Computed values

[r²SCAN] ErMgAg (P-62m, no. 189): rigidity modulus = 19 GPa, Young's modulus = 52 GPa
[HSE06] YSiTe3 (P-1, no. 2): calculated Eg = 2.1 eV
[r²SCAN] Ti2Mo2Rh2C2N (P6_3mc, no. 186), spin polarisation off: crystallographic density Dx = 8.47 g/cc, cohesive energy per atom = 6.48 eV atom⁻¹, N(EF) = 0.485 per eV per atom
[HSE06] Na2Ti3O7 (P2_1/m, no. 11): cell volume per atom = 12 Å³ per atom [experimental value: volume 12.16 Å³/atom (diffraction)]
[r²SCAN] Lu5Pd2Cu2 (I4/mmm): crystallographic density Dx = 10.71 g/cc, E_compound − E_competing phases = 35 meV/atom, cohesive energy per atom = 4.68 eV atom⁻¹, N(EF) = 0.64 per eV per atom
[r²SCAN] BaSi2S5 (I-42d, no. 122): crystallographic density Dx = 2.90 g/cc, E_compound − E_competing phases = -28 meV/atom, cohesive energy per atom = 4.55 eV atom⁻¹
[r²SCAN] KW2O6 (Cmmm, no. 65): crystallographic density Dx = 6.42 g/cc, E_compound − E_competing phases = 76 meV/atom, cohesive energy per atom = 6.06 eV atom⁻¹, N(EF) = 0.13 per eV per atom
[revTPSS] RhPtGe2 (Pmn2_1, no. 31): E_form = -0.6 eV atom⁻¹
[r2SCAN+rVV10] KCu4Sn2 (R-3m): crystallographic density Dx = 6.16 g/cc, E_compound − E_competing phases = 60 meV/atom, cohesive energy per atom = 3.54 eV atom⁻¹, N(EF) = 0.25 per eV per atom
[r2SCAN+rVV10] CsHf2Te3Se (R-3m, no. 166): crystallographic density Dx = 6.16 g/cc, E_compound − E_competing phases = 29 meV/atom, cohesive energy per atom = 4.67 eV atom⁻¹, N(EF) = 0.32 per eV per atom
[HSE06] Sr4YAlO6Cl2 (Pmma, no. 51): calculated Eg (direct) = 5.31 eV
[r2SCAN+rVV10] GdSc22AlTe12S24(1 0 1) (Pmm2, no. 25): γ_surf = 0.6 J/m2
[HSE06] Ca3MgCdO5 (P3m1, no. 156): calculated Eg = 2.8 eV
[r2SCAN+rVV10] CoAl2Te4 (P-3m1), (0001) surface: work function = 4.1 eV
[r²SCAN] La3GaN(2 1 0) (Pm-3m, no. 221): γ_surf = 1.0 J/m2
[r2SCAN+U] Co7Te3O20 (P2/m, no. 10): crystallographic density Dx = 6.41 g/cc, E_compound − E_competing phases = 12 meV/atom, N(EF) = 0.04 per eV per atom
[HSE06] PbLa7Cu16O32 (P1, no. 1): calculated Eg = 1.6 eV
[r2SCAN with the RPA's correction] antiperovskite Mg3AsN, V(N)^× center: RPA-corrected E_f(V_N) = 4.38 eV
[G₀W₀@r2SCAN] KNH2 (P2_1/m, no. 11): bandgap calculated with G0W0 = 5.07 eV
[r²SCAN] La7Al8ThO24 (R32), (21-31) surface: γ_surf = 1.6 J/m2
[r²SCAN] In2Mo4N3 (P-6m2, no. 187): net spin moment = 0.0 μB per atom
[r²SCAN] calcite CaCO3 (R-3c): crystallographic density Dx = 2.71 g/cc, E_compound − E_competing phases = -223 meV/atom, cohesive energy per atom = 6.08 eV atom⁻¹ [experimental value: density 2.71 g/cm³ (trigonal (marble)), cohesive energy 2849.3 kJ/mol (298.15 K, enthalpy of atomisation at 298 K)]
[HSE06] Ba3AlO3NHF (Cmce, no. 64): calculated Eg (direct) = 4.83 eV
[r²SCAN] ordered Ge0.5Si1.5WO7 (P2, no. 3): cell volume per atom = 15 Å³ per atom